Computed values

At the SevenNet-0 (machine-learned potential) level, AgLiBeS₂ (space group I4̄m2, no. 119) shows a V/N of 16 Å³ per atom.

According to rSCAN, Te (space group Pm-3m) (-1% biaxial strain in the (001) plane) has a V/N of 32 Å³ per atom. When unstrained Te (P3121) is measured, the volume is 33.94 Å³/atom (diffraction).

At the vdW-DF2 level, YScN₂ (space group P4/mmm, no. 123) shows a V/N of 14 Å³ per atom.

At the DFT-LDA level, TiMo3CN3 (space group P3m1) shows a V/N of 10 Å³ per atom.